First-principles data

compound & symmetry & case & theory & remark & result & observed \\
\hline
ZrPb$_{2}$GeO$_{6}$ & Amm2 & Amm2 chemical order, 50% hetero-pairs & SevenNet-0+D3(BJ) (machine-learned potential) & - & volume 14 Å³/atom & - \\
SbTe$_{4}$ & P4/mcc & - & DFT (PBEsol) & - & cell length a 6.340 Å; unit-cell parameter c 7.659 Å; density ρ 6.821 g cm⁻³; average nearest-neighbor distance ⟨d$_{NN}$⟩ 2.970 Å; shortest Sb–neighbor distance in the first coordination shell 3.204 Å; distance from Sb to its farthest first-shell neighbor 3.204 Å & - \\
anatase (TiO$_{2}$) & - & (001) biaxial strain, ε = -1% & PBEsol+D3(BJ) & - & total (electronic + ionic) dielectric constant 41 & unstrained TiO2 (anatase, I41/amd): static permittivity 31 (average over directions) \\
Janus SnSSe & P3m1 & +0.75% biaxial strain in the (0001) plane & DFT-LDA & - & strain energy per atom 0.960 meV/atom; mean in-plane stress σ$_{∥}$ (positive = tensile) 0.964 GPa & - \\
NiIrSi$_{2}$ & Pmn2$_{1}$ & (001) biaxial strain, ε = -3% & DFT (PBE) & - & cell length a 3.372 Å; lattice parameter b 5.108 Å; unit-cell parameter c 6.100 Å; density ρ 9.706 g cm⁻³; average nearest-neighbor distance ⟨d$_{NN}$⟩ 2.352 Å; shortest Si–neighbor distance in the first coordination shell 2.342 Å & - \\
Si$_{2}$GeO$_{6}$ & C222 & (010) biaxial strain, ε = -1% & r2SCAN meta-GGA & - & distance from Si to its farthest first-shell neighbor 1.610 Å; ε$_{⊥}$ (normal to the (010) plane) 1.245 % & - \\
NbNaO$_{3}$ & R3m & - & r2SCAN meta-GGA & doubtful & electron effective mass m* 0.78 m₀ & - \\
rutile GeO2 & P42/mnm & - & r2SCAN meta-GGA & doubtful: it includes the strain energy of another functional's geometry & ΔH$_{f}$ -1.8 eV atom⁻¹ & formation enthalpy -580.1 kJ/mol (298.15 K) \\